DFT results

Formula	Space group	Case	Functional	Remark	Conduction band minimum below the vacuum level [eV]	measured
PbSnO2	P21/m	freestanding sheet, 1 layer thick	LDA	-	2.26	-
2H-WS2	P63/mmc	sheet, 2 layers	HSE06@PBE	-	3.59	WS2 (R3m): electron affinity 3.62 eV (film, 1 layer, inverse photoemission with UPS)
ordered Sn0.25Si0.75	Cmcm	(001) surface plane, H-terminated 6.0 Å slab	PBEsol	-	3.41	-
ordered Mg0.5Zn0.5O	R3m	(11-20) surface plane, t_film = 6.5 Å	r2SCAN	-	3.25	-
Na3Cl2I	P-3m1	(11-20) surface, 8.5 Å film	vdW-DF2	-	2.49	-
bismuth(III) telluride (Bi2Te3)	R-3m	freestanding sheet, 3-layer	LDA	-	4.78	Bi2Te3 (R-3m): electron affinity 5.2 eV
stishovite (silicon dioxide)	P42/mnm	(110) surface plane, t_film = 14.8 Å	PBE	-	3.96	SiO2 (amorphous): electron affinity 0.9 eV (300 K, approximate)
lanthanum oxyiodide (LaOI)	P4/nmm	freestanding sheet, 1 layer thick	PBE+D3(BJ)	-	3.13	-
hexagonal potassium antimonide	-	(0001) surface plane, t_film = 10.7 Å	LDA	-	2.05	K3Sb (hexagonal, P63/mmc): electron affinity 1.6 eV (n-type)
beta-gallium(III) oxide	C2/m	(100) surface plane, t_film = 12.1 Å	PBEsol	-	5.24	electron affinity 4 eV (single crystal, (100) face, photoemission spectroscopy)
zirconium dioxide (ZrO2)	P42/nmc	(100) surface plane, t_film = 7.2 Å	HSE06@PBE	-	1.68	ZrO2 (phase not stated): electron affinity 2.07 eV
Sn2AsBr	Pmn21	freestanding sheet, 1 layer thick	rev-vdW-DF2	-	4.74	-
zinc germanium nitride (ZnGeN2)	P3m1	(11-20) surface plane, t_film = 6.4 Å	PBEsol	-	4.87	-
FeSe2	Pa-3	(001) surface, 5.7 Å film	PBE	doubtful	4.29	-
Ti2SnS3Se3	-	freestanding sheet	r2SCAN	doubtful	5.79	-
gallium(II) selenide (GaSe)	-	freestanding sheet	LDA	-	3.72	-
ordered Zr0.5Ti0.5O2	I-4m2	(100) surface plane, t_film = 7.8 Å	HSEsol	-	3.50	-
ordered W0.5Mo0.5O2	-	freestanding sheet	PBEsol	-	5.32	-
zinc-blende cuprous chloride	F-43m	(110) surface plane, t_film = 5.6 Å	PBEsol	-	3.92	-
ordered GaTe0.5Se0.5	P3m1	freestanding sheet, 2-layer	r²SCAN+D3(BJ)	doubtful	3.72	-
SnSSe	P3m1	freestanding sheet, 2-layer	BLYP+D3	-	5.38	-
antifluorite magnesium stannide	Fm-3m	(111) surface plane, t_film = 11.7 Å	PBEsol+D3(BJ)	-	3.23	-
gallium(III) arsenide (GaAs)	R-3m	(0001) surface plane, t_film = 6.7 Å	PBEsol+D3	-	4.01	GaAs (zincblende, F-43m): electron affinity 4.1 eV (300 K)
tantala (Ta2O5)	Cmmm	(010) surface plane, t_film = 19.7 Å	LAK	-	4.40	Ta2O5 (phase not stated): electron affinity 3.3 eV